DFT results

[HSE06 with independent particles] Ti3Sn2O10 (titanium tin oxide) (space group Cmm2): Abbe number on HSE06's bands = 22.4, electronic permittivity by independent particles on HSE06's bands = 4.65, absorption coefficient at 193 nm on HSE06's bands = 67.48 per μm
[derived from AMSET without the carriers' screening of phonons (r2SCAN's bands fitted to HSE06's, with spin-orbit coupling), and from the phonons' Boltzmann equation (r2SCAN)] ilmenite NaBiO3 (space group R-3): peak figure of merit with electrons at 900 K for the lattice scaled from 300 K = 0.121
[r²SCAN] MgInF5 (space group C2/c), (10-2) surface: surface energy = 0.61 J/m²
[r²SCAN] Ca2TaMoO6 (calcium tantalum molybdenum oxide) (space group P2_1/m): largest atomic moment = 1.43 μB, magnetisation = 0.00 T, lead of parallel spins over the best other order = -140 meV per magnetic atom
[the Bethe-Salpeter equation (on r2SCAN's bands)] Li2CdI4 (space group I-42m): binding energy of the lowest singlet exciton by the Bethe-Salpeter equation = 0.600 eV, height of the lowest singlet exciton above the lowest triplet = 321.8 meV, best-polarised oscillator strength of the first bright exciton = 3.2 per nm³, total oscillator strength of the first bright exciton = 2.12 per nm³, separation of the lowest singlet from the first that isn't dark = 0.000 meV, height of the first bright exciton above the lowest singlet = 0.000 meV
[HSE06, on the structure from r2SCAN+U+rVV10, of the electrons alone, at long wavelengths] Gd2W4O15 (gadolinium tungsten oxide) (space group P2_1/c): birefringence = 0.052, refractive index = 1.797
[Boltzmann equation in r2SCAN] RbYO2 (rubidium yttrium oxide) (space group R-3m): share of the lattice thermal conductivity that is tunnelling between modes at 300 K by the Boltzmann equation in r2SCAN = 1.65 %, ratio of the best direction's lattice thermal conductivity to the worst's at 300 K by the Boltzmann equation in r2SCAN = 1.91, lattice thermal conductivity in its worst direction at 300 K by the Boltzmann equation in r2SCAN = 4.78 W/(m K), mean width of the phonons, as a share of their frequency, at 300 K by the Boltzmann equation in r2SCAN = 1.71 %, mean lattice thermal conductivity in r2SCAN at 300 K = 7.7 W/(m K)
[r2SCAN+rVV10] Nb3SiTe6 (space group Pnma): bulk modulus = 40 GPa
[r2SCAN+rVV10] Cu2TeSe3 (space group Cc): density = 5.98 g/cm³, energy above competing phases = 61 meV/atom, cohesive energy = 3.22 eV/atom
[r²SCAN] NaCaAsO4 (space group Pnma): formation energy = -2.30 eV per atom
[r2SCAN+U] MnFeGaO4 (manganese iron gallium oxide) (space group Imma): volume = 10.9 Å³ per atom
[r2SCAN, an upper bound] MgCd2S3 (magnesium cadmium sulfide) (space group Cmc2_1): depth of the polar well = 72.9 meV per atom, barrier to reversing the polarisation = 72.9 meV per atom
[r²SCAN] Gd3Ni6Al2 intermetallic (space group Im-3m), (100) surface plane: surface energy = 1.59 J/m²
[r²SCAN] AgAlGeSe4 (space group I-4): formation energy = -0.56 eV per atom
[r2SCAN+rVV10] wurtzite CdS (space group P63mc): volume = 25.0 Å³ per atom; vs lab value: volume 25.12 Å³/atom (diffraction)
[r2SCAN, for the best-conducting or the mean polarisation] Fe13Si2 (iron silicide) (space group P-1) (remark: above a zero of ε1 at 6.79 eV that is too damped to count): energy of the lowest plasmon for the best-conducting or the mean polarisation = 17.74 eV